DFT results

According to r2SCAN, AgAuGa2Se8 in P-1 has a volume of 22.5 Å³ per atom.
At the MACE-MPA-0 (machine-learned potential) level, Rb2CuMnCl6 in P-3m1 shows a volume of 26.9 Å³ per atom.
At the r2SCAN level, InAl7As7P in Cm (under 6 GPa) shows a volume of 21.6 Å³ per atom.
According to PBEsol, ZrPb2 in Fddd has a volume of 26.3 Å³ per atom.
At the PET-OMat-S (machine-learned potential) level, HfNiGa in P-62m (-3% biaxial strain in the (0001) plane) shows a volume of 15.3 Å³ per atom.
According to PBEsol, silica in Cc (+1.5% (001) biaxial strain) has a volume of 16.0 Å³ per atom. Experiment gives unstrained SiO2 (Cc) a volume of 14.74 Å³/atom (diffraction).
According to r2SCAN, rutile-type iridium oxide has a volume of 10.6 Å³ per atom. Experiment gives it a volume of 10.68 Å³/atom (diffraction).
According to MACE-MPA-0 (machine-learned potential), V2Nb2CN in P3m1 has a volume of 12.3 Å³ per atom.
At the LDA level, Zr2GeAsTe2 in P-4m2 shows a volume of 20.7 Å³ per atom.
According to r2SCAN, Ni2V2O7 in C2/c (remark: not the ground state) has a volume of 13.0 Å³ per atom. As measured, Ni2V2O7 (P21/c) has a volume of 11.33 Å³/atom (diffraction).
At the r2SCAN level, ordered Mg0.5Cd0.5S in P4/mmm (under 12 GPa) shows a volume of 17.1 Å³ per atom.
At the PET-MAD-S 1.6 (machine-learned potential) level, ordered Sn0.25Ge0.125Si0.625 in P1 shows a volume of 23.9 Å³ per atom.
According to PBEsol, HfSnPt2S8 in C2/m has a volume of 21.1 Å³ per atom.
At the PBEsol level, Mn2Ir3Zn in P4/mmm (remark: not the ground state) shows a volume of 12.8 Å³ per atom.
At the PBEsol level, Y2Mo2C3 in C2/m shows a volume of 14.4 Å³ per atom.
At the r2SCAN level, ZnTe in Pnma (at 1 GPa) shows a volume of 28.7 Å³ per atom. Experimentally, ZnTe (F-43m) at ambient pressure has a volume of 28.08 Å³/atom (diffraction).
According to CHGNet 0.3.0 (machine-learned potential), Pt10NiPd in C2/m (remark: doubtful: it relaxed to a cell whose proportions differ from the given one's by over 8%) has a volume of 15.5 Å³ per atom.
At the AM05 level, thallium lead iodide in Cmcm shows a volume of 40.5 Å³ per atom. As measured, it has a volume of 40.81 Å³/atom (diffraction).
At the BEEF-vdW level, vysotskite (palladium sulfide) shows a volume of 18.1 Å³ per atom. When PdS (P42/m) is measured, the volume is 17.08 Å³/atom (diffraction).
According to r2SCAN, SiC2N4 in Pn-3m (+2% (001) biaxial strain) has a volume of 20.8 Å³ per atom.
According to PBEsol, La4RuAu3 in Pmm2 has a volume of 25.6 Å³ per atom.
According to rSCAN, Sr2Ca2Sb2S in I4/mmm has a volume of 33.1 Å³ per atom.
According to r2SCAN, InGaPAs in Cm has a volume of 24.2 Å³ per atom.
At the PET-MAD-S 1.6 (machine-learned potential) level, Mg3Zn5S6Se2 in P3m1 shows a volume of 21.5 Å³ per atom.